First-principles data

CsMg$_4$PAs$_2$ in P4/mmm, +2% biaxial strain in (100), no Poisson relaxation | r²SCAN+SOC | strain-induced change in total energy: 4.822 meV per atom | mean biaxial stress (tension positive): 1.400 GPa
Na3AlGa2O6 in C2/m | MACE-MPA-0 (machine-learned potential) | ΔE$_f$: -2.19 eV per atom
K$_3$Sc$_3$Se$_2$STe$_3$ in Cm | GGA-PBEsol | calculated smallest direct gap: 1.318 eV
AgIn$_4$AlSe$_8$ in P$\bar{4}$2m | optPBE-vdW | calculated E$_g$: 0.32 eV
Sr$_2$FeO$_2$F$_2$ in I4/mmm, -1.2% strain applied along the [110] axis | optB88-vdW | mean density of states in a window of roughly ±0.2 eV centred on E$_F$: 0.341 states/eV per atom | near-E$_F$ spin polarization: -75.90 % | largest on-site spin moment: 2.903 μ_B
Rb3RhH6 in Fm-3m | GGA-PBEsol (remark: without LO-TO splitting) | highest Γ-point phonon frequency: 1937 cm-1
Sr$_2$In$_2$PAs in P$\bar{6}$m2 | PET-OMat-S (machine-learned potential) | volume: 29.4 A^3/atom
Sn$_2$TeSe$_4$S$_2$ in C2 | rVV10 (remark: without LO-TO splitting) | highest Γ-point phonon frequency: 263 cm-1
Ca$_2$Al$_2$S$_5$ in Ima2 | r²SCAN (remark: without LO-TO splitting) | highest Γ-point phonon frequency: 459 cm-1
Sr$_3$Mn$_2$O$_8$ in R$\bar{3}$m | PET-OMat-S (machine-learned potential) | Voigt–Reuss–Hill shear modulus: 32.01 GPa | VRH Young's modulus: 84.44 GPa | elastic constant C$_{11}$: 111.0 GPa | elastic constant C$_{12}$: 50.87 GPa | elastic constant C$_{13}$: 54.67 GPa | elastic constant C$_{33}$: 171.8 GPa
AsSeCl in P3m1, under 3 GPa | rVV10 | calculated smallest direct gap: 0.864 eV
Mg$_3$Cd$_3$HfO$_8$ in C2/m | r²SCAN+D3(BJ) (remark: doubtful) | hole effective mass (harmonic mean over directions): 0.757 m0
ordered Cd$_{0.8}$Zn$_{0.2}$S in R3m | HSE | calculated E$_g$: 2.21 eV
ZrSn$_3$Te$_8$ in R$\bar{3}$m | DFT-LDA (remark: doubtful: it includes the strain energy of another functional's geometry) | ΔE$_f$: -0.23 eV per atom
ZnPbP$_2$ in I$\bar{4}$2d, (001) in-plane biaxial strain of +3% | DFT-LDA | volume: 23.2 A^3/atom
HfTiC in Fmmm, in the HfMoC lattice | GGA-PBEsol | electron-phonon resistivity at 300 K: 44.9 uOhm cm
SrCaSn$_2$S$_4$ in P2/m | GGA-PBEsol | highest Γ-point phonon frequency of the simulation cell: 248.2 cm-1 | hole effective mass (harmonic mean over directions): 0.305 m0
Ti4WNi3 in P4/mmm | LDA+SOC | mean density of states in a window of roughly ±0.2 eV centred on E$_F$: 1.285 states/eV per atom
KCaBiI$_6$ in P312, (0001) in-plane biaxial strain of +1.6% | DD-RSH-CAM | calculated E$_g$: 4.53 eV
TaMo$_2$ in Cmmm | r²SCAN | volume: 16.3 A^3/atom
ZnSiO3 in R3c | HSE | calculated smallest direct gap: 5.848 eV | hole effective mass (harmonic mean over directions): 2.075 m0 | Voigt–Reuss–Hill shear modulus: 155.9 GPa | VRH Young's modulus: 390.6 GPa | elastic constant C$_{11}$: 543.4 GPa | elastic constant C$_{12}$: 203.2 GPa
rock-salt ZrN, (111) in-plane biaxial strain of -0.8% | GGA-PBEsol | mean density of states in a window of roughly ±0.2 eV centred on E$_F$: 0.321 states/eV per atom | average Fermi velocity: 10.35 10⁵ m/s | strain-induced change in total energy: 1.899 meV per atom | mean biaxial stress (tension positive): -3.432 GPa
W$_2$MoSi$_6$ in Fmmm | HSE | calculated E$_g$: 0.00 eV
Ge3Si in P-4m2, at 8 GPa | GLLB-SC | calculated smallest direct gap: 0.821 eV
CaPtAl$_2$ in R3m | r²SCAN | phonon-limited basal-plane resistivity at room temperature: 11.71 uOhm cm | phonon-induced electrical resistivity in the c direction at room temperature: 25.97 uOhm cm | electron-phonon mass enhancement parameter λ: 0.391 | conduction-electron mean free path at room temperature: 10.87 nm
SrAlSnH in P3m1 | DFT-LDA | volume: 20.9 A^3/atom
CeAu₂Al in Fm3̄m, #225 | TASK (remark: doubtful) | average Fermi velocity: 3.477 10⁵ m/s
TiGaSi in Cmcm, -0.8% strain applied along the [010] axis | r²SCAN | lowest zone-center optical phonon frequency (negative if imaginary): 109.3 cm-1
NbOIBr$_2$ in C2 | optB88-vdW | hole effective mass (harmonic mean over directions): 1.911 m0
MnCr$_2$S$_4$ in P$\bar{1}$, in the MnCr$_2$Se$_4$ lattice | DFT-LDA | largest on-site spin moment: 4.445 μ_B; vs observed: unstrained MnCr2S4 (Fd-3m): ordered moment 4.7 μB (for Mn, at 4.2 K, by neutron diffraction)
Rb$_2$SiH$_6$ in Fm$\bar{3}$m | MACE-MPA-0 (machine-learned potential) | Voigt-Reuss-Hill Poisson ratio ν$_{VRH}$: 0.328 | isotropic aggregate V$_P$: 3.889 km s⁻¹ | speed of sound (shear waves, polycrystal): 1.968 km s⁻¹ | elastic-constant Debye temperature T$_D$: 269.0 K
Ba$_2$AgP in R$\bar{3}$m | PET-MAD-S 1.6 (machine-learned potential) | volume: 38.3 A^3/atom